DFT results

1. TaMn3 in P3m1: r2SCAN net magnetization 0.0 μ_B/atom
2. Li9V5Si2O16 in P-1: r2SCAN+U mean Bader atomic volume of lithium 2.9 Å3, mean Bader atomic volume of vanadium 7.7 Å3, mean Bader atomic volume of silicon 2.6 Å3, mean Bader atomic volume of oxygen 12.6 Å3
3. SrMn(SO4)2 in R-3: r2SCAN+U E_hull 23 meV/atom, D_calc 3.81 g/cc
4. NbNi3Au2 in Cmmm: r2SCAN average net Bader charge per Nb atom 1.39 e, average net Bader charge per Ni atom -0.04 e, average net Bader charge per Au atom -0.63 e
5. PbC12N4H10Br2 in P-1: r2SCAN+rVV10 shifted to the HSE06 gap calculated energy difference ΔE (absorption onset minus band gap) 0.16 eV, direct absorption edge (α = 10 μm⁻¹) 3.57 eV, α_dir(589 nm) 0.00 per μm, ideal solar cell efficiency for a 0.5 μm thick absorber with direct absorption only 7.0 %
6. Na4BaPd3F12 in Im-3: r2SCAN average net Bader charge per Na atom 0.90 e, average net Bader charge per Ba atom 1.74 e, average net Bader charge per Pd atom 1.13 e, average net Bader charge per F atom -0.73 e
7. Pb2CuNpS5 in Cmc21: r2SCAN hole effective mass along a 1.0 m₀, c-axis hole mass m_h,c 1.3 m₀, hole effective mass along the b axis 2.2 m₀
8. RaTe2 in I4/mcm: r2SCAN+rVV10 enthalpy of formation -1.4 eV atom⁻¹
9. Ca3Cu3(PO4)4 in P21/c: r2SCAN+U saturation magnetization 0.037 T
10. ordered Ca2Mg0.5Zn0.5 in P4/mmm: r2SCAN ε_2^inter(3 eV) 3.3, ε_2^inter(5 eV) 2.8
11. Cs2ThBr4F2 in C2/m: r2SCAN+rVV10 enthalpy of formation -2.7 eV atom⁻¹
12. Sc8FeSn2 in Immm: r2SCAN logarithmic derivative of the magnetic moment with respect to volume 1.88, B 68.1 GPa
13. SrAg2S2 in I41/amd: r2SCAN + spin-orbit coupling magnitude of the valence-band spin splitting 0.00 meV, α (VB spin splitting) 0.00 eV Å, spin-splitting energy ΔE (CB) 0.00 meV, CB spin-splitting coefficient α 0.00 eV Å
14. K3TcO5 in P3121: r2SCAN V_zz at the Tc nucleus -18.7 ×10²¹ V/m², EFG asymmetry (Tc) 0.01, size of the Tc NMR quadrupolar coupling C_Q 58.2 MHz, highest Tc NQR frequency 9.71 MHz
15. La2Co in P-1: r2SCAN average net Bader charge per La atom 0.65 e, average net Bader charge per Co atom -1.30 e
16. Ca5GeSe6 in C2/m: r2SCAN+rVV10 shifted to the HSE06 gap direct absorption edge (α = 1 μm⁻¹) 3.46 eV, calculated energy difference ΔE (absorption onset minus band gap) 0.54 eV, direct absorption edge (α = 10 μm⁻¹) 3.86 eV, α_dir(589 nm) 0.00 per μm, ideal solar cell efficiency for a 0.5 μm thick absorber with direct absorption only 1.3 %
17. CDO-type zeolite silica in Cmcm: r2SCAN electron occupation of the 3p subshell per silicon atom 0.9, occupied Si 3p band center relative to the valence band maximum -4.71 eV, electron occupation of the 2p subshell per oxygen atom 5.2, occupied O 2p band center relative to the valence band maximum -2.82 eV
18. Mg2FeO4 in Cmmm: r2SCAN+U net magnetization 0.0 μ_B/atom
19. RbMnPuS3 in Cmcm: r2SCAN+rVV10 enthalpy of formation -1.7 eV atom⁻¹
20. Au10Al2Bi in Fmmm: r2SCAN electronic density of states N(E_F) with SO coupling 0.35 per eV per atom
21. CaNi9Sn2 in P4/mbm: r2SCAN Ca 3d PDOS at E_F (states/eV/Ca atom) 0.18, Ni 3d PDOS at E_F (states/eV/Ni atom) 0.69, Sn 5s PDOS at E_F (states/eV/Sn atom) 0.053, Sn 5p PDOS at E_F (states/eV/Sn atom) 0.36
22. AgCdPuO5 in C2/c: r2SCAN+U size of the spin moment per plutonium atom with spin-orbit interaction included 0.98 μ_B
23. ErMn2O5 in Pbam: r2SCAN+U mean Bader atomic volume of erbium 12.2 Å3, mean Bader atomic volume of manganese 7.6 Å3, mean Bader atomic volume of oxygen 11.7 Å3
24. K5Zr2F13 in C2/m: r2SCAN shifted to the HSE06 gap long-wavelength index of refraction 1.43, ε_inf 2.05, index of refraction n for 589 nm light 1.44, optical birefringence (λ → ∞) 0.012, birefringence at 589 nm 0.012, Abbe number 90
25. NiFeCrO4 in P21: r2SCAN+U mean Bader atomic volume of nickel 11.0 Å3, mean Bader atomic volume of iron 7.5 Å3, mean Bader atomic volume of chromium 7.6 Å3, mean Bader atomic volume of oxygen 11.9 Å3
26. FeNi4Cu in Pmmm: r2SCAN net magnetization 0.9 μ_B/atom
27. Ti2Ni3Cu2 in C2/m: r2SCAN unscreened free-electron (Drude) plasma energy 3.37 eV, smallest eigenvalue of the unscreened plasma frequency tensor 2.72 eV, lowest volume plasmon energy E_p 13.03 eV, percentage of solar radiation absorbed by an opaque slab 43 %, T_lum (film thickness 10 nm) 14 %, spectral width of the hyperbolic regime 0.00 eV
28. PbCdNiO4 in Imma: r2SCAN+U Néel point 15 K, mean-field critical temperature 21 K, asymptotic Curie temperature -21 K, total magnon bandwidth W_mag 9.8 meV, speed of the fastest magnons 3.7 km s⁻¹, smallest spin wave velocity 1.6 km s⁻¹
29. Ba2PdZn6Ga in R-3m: r2SCAN ⟨ε_2^inter⟩ (800–2500 nm) 41
30. Au2GeBi in R-3m: r2SCAN CIELAB lightness L* 90, redness (a*) 2, b* (CIELAB color) -4, chroma C* 5
31. C2H3ClOS in Pnma: r2SCAN+rVV10 V/N 13 Å³/atom [experiment: volume = 14.42 Å³/atom (150 K, diffraction)]
32. Tl2Fe2Br7 in Cm: HSE06 magnitude of the largest Fe magnetic moment within atomic spheres 3.92 μ_B, magnitude of the largest Br magnetic moment within atomic spheres 0.14 μ_B